Computed values

| compound | symmetry | case | method | remark | result | experimental value |
|---|---|---|---|---|---|---|
| WNb | P21/m | - | r²SCAN | - | lattice constant a 2.787 Å; lattice constant b 4.551 Å; lattice constant c 5.371 Å; density 13.70 g/cm³; mean distance to the nearest neighbour 2.768 Å; mean distance from Nb to its 8 nearest neighbours 2.798 Å | - |
| α-quartz SiO$_2$ | P3$_2$21 | +0.5% uniaxial strain along [0001] | r²SCAN | - | lattice constant a 4.918 Å; lattice constant c 5.444 Å; density 2.625 g/cm³; mean distance to the nearest neighbour 1.612 Å; shortest distance from Si to its first shell of neighbours 1.612 Å; longest distance from Si to its first shell of neighbours 1.616 Å | unstrained SiO2 (low quartz (α-quartz), P3121): a = 4.913 Å; unstrained SiO2 (α-quartz (low quartz), P3121): density = 2.65 g/cm³ |
| Cs$_4$AuBr$_3$ | Cmmm | - | r²SCAN | - | lattice constant a 10.35 Å; lattice constant b 14.62 Å; lattice constant c 5.162 Å; density 4.118 g/cm³; mean distance to the nearest neighbour 3.653 Å; mean distance from Cs to its 6 nearest neighbours 3.654 Å | - |
| ReB2-type RuB2 | P63/mmc | +2% uniaxial strain along [0001] | r²SCAN | - | lattice constant a 2.897 Å; lattice constant c 7.391 Å; density 7.583 g/cm³; mean distance to the nearest neighbour 1.967 Å; shortest distance from Ru to its first shell of neighbours 2.225 Å; longest distance from Ru to its first shell of neighbours 2.228 Å | unstrained RuB2 (Pmmn): density = 7.567 g/cm³ (X-ray) |
| BaSe$_2$ | C2/m | - | PBEsol | doubtful: a label or description may not fit the structure that was computed | lattice constant a 6.350 Å; β of the conventional cell 113.7 ° | - |
| Si$_7$C | Amm2 | -3% biaxial strain in the (010) plane | PBEsol | - | lattice constant a 3.520 Å; lattice constant b 7.523 Å; lattice constant c 10.04 Å; density 2.606 g/cm³; mean distance to the nearest neighbour 2.119 Å; shortest distance from Si to its first shell of neighbours 1.972 Å | - |
| V$_3$Mo$_2$ | R$\bar{3}$m | - | r²SCAN | - | lattice constant a 4.240 Å; lattice constant c 13.60 Å; density 8.109 g/cm³; mean distance to the nearest neighbour 2.595 Å; shortest distance from Mo to its first shell of neighbours 2.589 Å; longest distance from Mo to its first shell of neighbours 2.711 Å | - |
| rock-salt ZrN | Fm-3m | -1.5% biaxial strain in the (111) plane | r²SCAN | - | lattice constant a 4.561 Å; density 7.369 g/cm³; mean distance to the nearest neighbour 2.281 Å; shortest distance from N to its first shell of neighbours 2.281 Å; longest distance from N to its first shell of neighbours 2.281 Å; strain normal to the (111) plane 1.350 % | unstrained ZrN (Fm-3m): density = 7.35 g/cm³ (theoretical full density); unstrained ZrN (rock salt, Fm-3m): a = 4.61 Å |
| NbMoSi$_4$ | C2/m | at 4.5 GPa | r²SCAN | - | lattice constant a 8.577 Å; lattice constant b 3.202 Å; lattice constant c 6.447 Å; density 6.091 g/cm³; mean distance to the nearest neighbour 2.612 Å; shortest distance from Nb to its first shell of neighbours 2.650 Å | - |
| ordered Ba$_{0.75}$Ca$_{0.25}$Te | Cmmm | -2% biaxial strain in the (001) plane | r²SCAN | - | lattice constant a 9.573 Å; lattice constant b 13.53 Å; lattice constant c 4.957 Å; density 4.978 g/cm³; mean distance to the nearest neighbour 3.341 Å; shortest distance from Ca to its first shell of neighbours 3.253 Å | - |
| GaAl$_2$N$_3$ | P6$_3$mc | - | r²SCAN | - | lattice constant a 3.131 Å; lattice constant c 15.17 Å; density 4.273 g/cm³; mean distance to the nearest neighbour 1.901 Å | - |
| LaAuSe$_2$ | C2/m | - | r²SCAN | - | lattice constant a 7.700 Å; lattice constant b 4.845 Å; lattice constant c 6.955 Å; density 6.704 g/cm³; mean distance to the nearest neighbour 2.571 Å; β of the conventional cell 109.5 ° | - |
| Al$_4$PAs$_2$Sb | R3m | +2% uniaxial strain along [0001] | r²SCAN | - | lattice constant a 4.048 Å; lattice constant c 40.74 Å; density 3.537 g/cm³; mean distance to the nearest neighbour 2.470 Å; shortest distance from P to its first shell of neighbours 2.400 Å; longest distance from P to its first shell of neighbours 2.452 Å | - |
| ZrAgGa2 | P4/mmm | at 6 GPa | r²SCAN | - | lattice constant a 4.143 Å; lattice constant c 3.891 Å; density 8.418 g/cm³; mean distance to the nearest neighbour 2.842 Å; shortest distance from Ag to its first shell of neighbours 2.842 Å; longest distance from Ag to its first shell of neighbours 2.929 Å | - |
| In$_2$CuGa$_3$O$_6$ | C2/m | - | r²SCAN | - | lattice constant a 5.150 Å; lattice constant b 8.894 Å; lattice constant c 6.578 Å; density 6.826 g/cm³; mean distance to the nearest neighbour 2.011 Å; β of the conventional cell 105.0 ° | - |
| Ti5Cr | Cmmm | - | r²SCAN | - | lattice constant a 4.524 Å; lattice constant b 13.93 Å; lattice constant c 3.080 Å; density 4.985 g/cm³; mean distance to the nearest neighbour 2.618 Å | - |
| Y$_2$ScInN$_4$ | Cmmm | - | r²SCAN | - | lattice constant a 6.694 Å; lattice constant b 9.521 Å; lattice constant c 3.370 Å; density 6.086 g/cm³; mean distance to the nearest neighbour 2.333 Å; shortest distance from N to its first shell of neighbours 2.271 Å | - |
| MoSi2-type FeAl2 | I4/mmm | - | r²SCAN | - | lattice constant a 2.966 Å; density 4.893 g/cm³; mean distance to the nearest neighbour 2.464 Å; mean distance from Fe to its 14 nearest neighbours 2.676 Å | a = 3.031, c = 8.496 Å (powder XRD) |
| LiSrP | P$\bar{6}$m2 | - | r²SCAN | - | lattice constant a 4.284 Å; lattice constant c 4.249 Å; density 3.087 g/cm³; mean distance to the nearest neighbour 2.736 Å; mean distance from Sr to its 12 nearest neighbours 3.260 Å | - |
| ordered Ge$_{0.75}$Si$_{0.25}$ | P3m1 | - | r²SCAN | - | lattice constant a 3.948 Å; lattice constant c 6.522 Å; density 4.638 g/cm³; mean distance to the nearest neighbour 2.418 Å; shortest distance from Ge to its first shell of neighbours 2.412 Å; longest distance from Ge to its first shell of neighbours 2.467 Å | - |
| ordered GeS$_{0.5}$Te$_{0.5}$ | R3m | at 2 GPa | r2SCAN+rVV10 | - | lattice constant a 3.950 Å; lattice constant c 20.07 Å; density 5.602 g/cm³; mean distance to the nearest neighbour 2.663 Å; shortest distance from Te to its first shell of neighbours 2.765 Å; longest distance from Te to its first shell of neighbours 2.765 Å | - |
| ordered ZnSe$_{0.5}$Te$_{0.5}$ | P$\bar{4}$m2 | +0.5% uniaxial strain along [001] | r²SCAN | - | lattice constant a 4.166 Å; lattice constant c 5.903 Å; density 5.468 g/cm³; mean distance to the nearest neighbour 2.524 Å; shortest distance from Te to its first shell of neighbours 2.615 Å; longest distance from Te to its first shell of neighbours 2.615 Å | - |
| InGaSSe | Cm | -1.5% biaxial strain in the (001) plane | r2SCAN+D3(BJ) | - | lattice constant a 10.79 Å; lattice constant b 3.755 Å; lattice constant c 5.020 Å; density 5.127 g/cm³; mean distance to the nearest neighbour 2.445 Å; shortest distance from Ga to its first shell of neighbours 2.359 Å | - |
| Ca$_2$SnTe$_3$ | P$\bar{3}$m1 | - | HSE06 | - | lattice constant a 4.512 Å; lattice constant c 11.12 Å; density 4.926 g/cm³; mean distance to the nearest neighbour 3.195 Å; mean distance from Te to its 6 nearest neighbours 3.197 Å | - |
| Y3Sc2InN6 | C2/m | - | r²SCAN | - | lattice constant a 10.57 Å; lattice constant b 4.761 Å; lattice constant c 6.683 Å; density 5.780 g/cm³; mean distance to the nearest neighbour 2.296 Å; β of the conventional cell 108.4 ° | - |
| MoPt2 | Immm | -1.5% uniaxial strain along [100] | r²SCAN | - | lattice constant a 2.718 Å; lattice constant b 3.985 Å; lattice constant c 8.310 Å; density 17.93 g/cm³; mean distance to the nearest neighbour 2.717 Å; shortest distance from Mo to its first shell of neighbours 2.718 Å | MoPt2 (Immm): a = 2.748, b = 3.915, c = 8.238 Å (diffraction, on the paper's own axes) |
| V$_2$CuS$_4$ | Imm2 | - | r²SCAN | - | lattice constant a 3.203 Å; lattice constant b 14.30 Å; lattice constant c 5.557 Å; density 3.832 g/cm³; mean distance to the nearest neighbour 2.250 Å; shortest distance from S to its first shell of neighbours 2.128 Å | V2CuS4 (spinel, Fd-3m): density = 4.12 g/cm³ (X-ray density) |
| VO$_2$(R) | - | - | r²SCAN | - | lattice constant a 4.540 Å; lattice constant c 2.830 Å; density 4.721 g/cm³; mean distance to the nearest neighbour 1.909 Å; mean distance from V to its 6 nearest neighbours 1.916 Å | a = 4.55, c = 2.86 Å (rutile R, high-temperature phase), density = 4.65 g/cm³ (tetragonal, theoretical density) |
| wurtzite GaP | P63mc | -1.5% biaxial strain in the (11-20) plane | r²SCAN | - | lattice constant a 3.805 Å; lattice constant c 6.240 Å; density 4.224 g/cm³; mean distance to the nearest neighbour 2.334 Å; shortest distance from P to its first shell of neighbours 2.334 Å; longest distance from P to its first shell of neighbours 2.348 Å | GaP (P63mc): a = 3.842, c = 6.335 Å (nanostructure, synchrotron X-ray diffraction); unstrained GaP (zincblende, F-43m): density = 4.14 g/cm³ (300 K) |
| CaAg2InS4 | I-42m | - | r²SCAN | - | lattice constant a 6.975 Å; lattice constant c 7.268 Å; density 4.686 g/cm³; mean distance to the nearest neighbour 2.546 Å | - |
| rock-salt SnTe | Fm-3m | - | PBEsol | - | lattice constant a 6.267 Å; density 6.646 g/cm³; mean distance to the nearest neighbour 3.134 Å; mean distance from Sn to its 6 nearest neighbours 3.134 Å | a = 6.313 Å (fcc, 298 K), density = 6.45 g/cm³ (298 K) |
| In2TeS4 | C2/m | -2.25% biaxial strain in the (001) plane | HSE06+D3 | - | lattice constant a 12.29 Å; lattice constant b 3.798 Å; lattice constant c 9.621 Å; density 4.319 g/cm³; mean distance to the nearest neighbour 2.464 Å; shortest distance from S to its first shell of neighbours 2.393 Å | - |